Computed values

Q: What does r²SCAN give for monoclinic BaPd3Si5 in P21/m?
A: The mean atomic volume is 19.4 Å³/atom.

Q: What does r²SCAN give for TaNi3CuZn2Al in P4/nmm?
A: The calculated density is 9.54 g/cc, the ΔE vs. competing phases is 7 meV per atom, the atomisation energy per atom is 4.38 eV per atom and the density of states at the Fermi level is 0.38 per eV per atom.

Task: estimate the r2SCAN+rVV10 result for WP2Se7 in C2.
Answer: formation energy -0.08 eV per atom

Task: estimate the r²SCAN result for tetragonal TaFe2Rh in P4mm.
Answer: calculated density 11.98 g/cc, ΔE vs. competing phases 35 meV per atom, atomisation energy per atom 5.92 eV per atom and density of states at the Fermi level 0.66 per eV per atom

Task: estimate the r²SCAN result for defect chalcopyrite zinc thiogallate.
Answer: mean atomic volume 20.9 Å³/atom

Task: estimate the r2SCAN+rVV10 result for GeSb2Se7 in P1.
Answer: mean atomic volume 29.0 Å³/atom

Q: What does r2SCAN+rVV10 give for orthorhombic InGa3Sb4 in Pmn21?
A: The mean atomic volume is 29.9 Å³/atom.

Task: estimate the r²SCAN result for orthorhombic Mn3Ir5 in Cmmm.
Answer: formation energy -0.33 eV per atom

Task: estimate the r2SCAN+rVV10 result for Ga2TeSe in Cm.
Answer: mean atomic volume 27.6 Å³/atom

Task: estimate the r²SCAN result for Na7AgPd4Te8 in Pmn21.
Answer: mean atomic volume 26.8 Å³/atom

Q: What does r2SCAN+rVV10 give for trigonal PdCu2Bi in P3?
A: The calculated density is 10.79 g/cc, the ΔE vs. competing phases is 157 meV per atom, the atomisation energy per atom is 3.81 eV per atom and the density of states at the Fermi level is 0.35 per eV per atom.

Q: What does r²SCAN give for GeMo2N4 in Amm2?
A: The calculated density is 6.70 g/cc, the ΔE vs. competing phases is 24 meV per atom, the atomisation energy per atom is 5.30 eV per atom and the density of states at the Fermi level is 0.04 per eV per atom.

Q: What does r²SCAN give for orthorhombic WCoNi2 in Pmmn?
A: The shear modulus is 100 GPa and the modulus of elasticity in tension is 265 GPa.

Task: estimate the derived from the RPA on the volume (on r2SCAN's orbitals) result for tetragonal Co4Al in I4/m.
Answer: density (RPA) 7.64 g/cc

Task: estimate the r²SCAN result for tetragonal YCuS2 in I-42d.
Answer: mean atomic volume 23.1 Å³/atom
In experiments on YCuS2 (Pnma), the volume is 21.06 Å³/atom (diffraction).

Q: What does r2SCAN+rVV10 give for orthorhombic Y3RuSb4 in Pmc21?
A: The calculated density is 6.68 g/cc, the ΔE vs. competing phases is 62 meV per atom, the atomisation energy per atom is 4.91 eV per atom and the density of states at the Fermi level is 0.25 per eV per atom.

Q: What does r²SCAN give for Mo3B4O15 in Pm?
A: The net magnetization is 0.00 μB per atom.

Q: What does r²SCAN give for monoclinic Fe7Al in C2/m?
A: The calculated density is 7.31 g/cc, the ΔE vs. competing phases is -1 meV per atom, the atomisation energy per atom is 4.64 eV per atom and the density of states at the Fermi level is 0.45 per eV per atom.

Q: What does r²SCAN give for cubic FeCo10B3 in Fm-3m?
A: The net magnetization is 1.24 μB per atom.

Task: estimate the r²SCAN result for monoclinic MnCrTh2S6 in P21/c.
Answer: mean atomic volume 20.9 Å³/atom

Task: estimate the r2SCAN+U result for rhombohedral Cu2Co3O4 in R-3m.
Answer: net magnetization 0.00 μB per atom

Q: What does r²SCAN give for CsAg in Pm-3m?
A: The bulk modulus is 9 GPa.

Task: estimate the r²SCAN result for the (0001) anti-CdCl2-type cesium oxide surface.
Answer: E_surf 0.03 J/m²

Q: What does r²SCAN give for triclinic Pd7In5 in P-1?
A: The mean atomic volume is 17.0 Å³/atom.